Calculated properties

compound	symmetry	system	method	remark	result	experiment
BaSrCuAs2	Cmc21	-	r²SCAN	doubtful: it relaxed to a cell whose proportions differ from the given one's by over 8%	Debye temperature derived from elastic moduli 206.3 K	-
Co2Ga2Ge	P-3m1	-	PBEsol+SOC	-	electronic density of states near the Fermi level (within about 0.2 eV) 0.659 states/eV per atom	-
monoclinic Sn2Ge3Si3	Pm	-	HSE	-	formation energy 0.10 eV per atom	-
tetragonal CdHgTe2	I-42d	-	PBEsol+D3(BJ)	-	V/N 33.9 A^3/atom	-
monoclinic MgCd3SeTe3	Pm	-	HSE	-	calculated min. direct gap 1.507 eV; reciprocal of the direction-averaged inverse hole effective mass 0.282 m0	-
Sr2AgO2I	R-3m	-	GGA-PBEsol	-	bulk modulus B 50 GPa	-
Mg2SiO4	Fd-3m	+2% biaxial strain in the (110) plane	SevenNet-l3i5 (machine-learned potential)	-	V/N 9.9 A^3/atom	unstrained Mg2SiO4 (Fd-3m): volume 9.36 Å³/atom (diffraction)
trigonal In3AlPN3	P3m1	-	r²SCAN	-	softest optical mode frequency at q = 0 (negative if unstable) 58.57 cm⁻¹	-
trigonal K2SnH6	P-3m1	-	GGA-PBEsol	without LO-TO splitting	ω_max(Γ) 1539 cm⁻¹	-
rhombohedral YInS2	R-3m	-	SOGGA	-	Debye temperature derived from elastic moduli 284.0 K	-
cubic CoMn7	Fm-3m	-	PET-OMat-S (machine-learned potential)	-	softest optical mode frequency at q = 0 (negative if unstable) 100.2 cm⁻¹	-
tetragonal Pb4SSe2Te	P-4m2	-	GGA-PBEsol	-	formation energy -0.23 eV per atom	-